DFT results

- B2NSb (P3m1), -1% biaxial strain in the (0001) plane: r2SCAN V/N 11.9 Å³/atom
- orthorhombic GeSi5 (Imm2), [001] axis strained uniaxially by +1%: GFN1-xTB (tight binding) strain energy 0.604 meV atom⁻¹, uniaxial stress (+ tensile, − compressive) 0.874 GPa
- CuPt-type In0.5Ga0.5As, (0001) biaxial strain, ε = +1.2%: PBE strain energy 2.564 meV atom⁻¹, mean biaxial stress (tension positive) 1.282 GPa
- K2TaAsO6 (Fm-3m): PBE (remark: without LO-TO splitting) maximum zone-center phonon frequency (no LO-TO splitting) 812 cm-1
- CdI2 (cadmium(II) iodide), nanosheet: HSE06 calculated E_gap 3.49 eV
- hexagonal AuCu4In3 (P-6m2): PBE+SOC average DOS within approximately ±0.2 eV of the Fermi level 0.328 states/eV per atom
- Sn4C3Ge (Amm2): r2SCAN calculated E_gap 0.00 eV
- orthorhombic Pb2ZrSnO6 (Pmm2): PBEsol V/N 14.0 Å³/atom
- CdI2-type palladium ditelluride, P = 6 GPa: PBE in-plane ρλ product 11.79 10⁻¹⁶ Ω m², bulk resistivity × MFP, c direction 11.95 10⁻¹⁶ Ω m²
- trigonal HgCd3S3Se (P3m1): Stillinger-Weber (force field) V/N 25.6 Å³/atom
- Ge5Se2Te3 (R-3m): PBEsol formation enthalpy -0.14 eV/atom
- tetragonal InGa2N3 (I-4m2), uniaxial [001] strain of +2%, laterally clamped: PBEsol softest optical mode frequency at q = 0 (negative if unstable) 120.7 cm-1
- orthorhombic ordered Sn0.5Si0.5O2 (Cmmm), (001) biaxial strain, ε = -1%: r2SCAN strain energy 2.865 meV atom⁻¹, mean biaxial stress (tension positive) -4.752 GPa
- CaCdCl4, nanosheet, uniaxially strained in-plane by +3%, normal to a shortest lattice vector, remaining dimensions unchanged: PBE (remark: without LO-TO splitting) maximum zone-center phonon frequency (no LO-TO splitting) 263 cm-1
- hexagonal Cu2ScAlO4 (P-6m2), +3% biaxial strain parallel to (11-20), zero out-of-plane strain: rigid-ion Morse (force field) strain energy 27.97 meV atom⁻¹, mean biaxial stress (tension positive) 11.87 GPa
- HfCoIr2Si4 (Pm): PET-OMat-S (machine-learned potential) formation enthalpy -0.54 eV/atom
- rhombohedral Cu2S (cuprous sulfide) (R-3m): GW (G₀W₀@PBE) calculated E_gap 0.58 eV; vs experiment: Cu2S (P21/c): band gap = 1.2 eV (p-type)
- Mg2SnBr6, nanosheet: r2SCAN+rVV10 E_vac − E_CBM 3.22 eV
- cubic AlN (aluminium nitride) (F-43m), [111] axis strained uniaxially by -0.75%: PBE (remark: without LO-TO splitting) maximum zone-center phonon frequency (no LO-TO splitting) 652 cm-1; vs experiment: AlN (F-43m): highest zone-centre phonon = 646 cm⁻¹ (film, infrared spectroscopic ellipsometry)
- rhombohedral BaSrF2I2 (R-3m): PBEsol calculated E_gap 2.14 eV
- monoclinic Ga2AlPAs2 (Pm): PBE+D3(BJ) calculated E_gap 1.11 eV
- Cs2SnBrClI4 (I4mm), -1.5% biaxial strain in the (001) plane: HSE03 calculated E_gap 0.97 eV
- orthorhombic SiO2 (silicon dioxide) (Pna21), [010] axis strained uniaxially by +3.6%: HSE06@PBE calculated E_gap 7.40 eV; vs experiment: unstrained SiO2 (amorphous, fused silica): band gap = 8.7 eV
- monoclinic ScTaO4 (scandium orthotantalate) (P21): PBE (remark: doubtful) hole conductivity effective mass (directional harmonic mean) 3.531 m0
- MoWS4 (P-3m1): PBE+D3(BJ) V/N 17.3 Å³/atom
- monoclinic La3YO6 (Pm), (001) biaxial strain, ε = -1%: r2SCAN a-axis lattice constant 5.985 Å, cell parameter along the b axis 3.839 Å, c-axis length 6.777 Å, ρ 6.416 g cm⁻³, average nearest-neighbor distance ⟨dNN⟩ 2.350 Å, d_min(Y–first shell) 2.244 Å
- VAsCl, nanosheet, at the lattice parameters of VAsBr: PBE (remark: doubtful) work function φ 5.02 eV
- orthorhombic CsRbSnBrI5 (Imm2): LAK (remark: doubtful: it includes the strain energy of another functional's geometry) formation enthalpy -1.26 eV/atom
- tetragonal LiAuSb (P4222): r2SCAN V/N 22.5 Å³/atom
- tetragonal Na2PtH4 (I4/mmm), (100) biaxial strain, ε = -3%: PBEsol strain energy 4.806 meV atom⁻¹, mean biaxial stress (tension positive) -1.942 GPa
- tetragonal Ba2PbHf3O9 (P4/mmm), P = 5 GPa: BLYP (remark: doubtful) hole conductivity effective mass (directional harmonic mean) 1.633 m0
- 2H-tungsten(IV) selenide (P63/mmc), +1% biaxial strain parallel to (0001), zero out-of-plane strain: GFN1-xTB (tight binding) electron effective mass m* 0.64 m0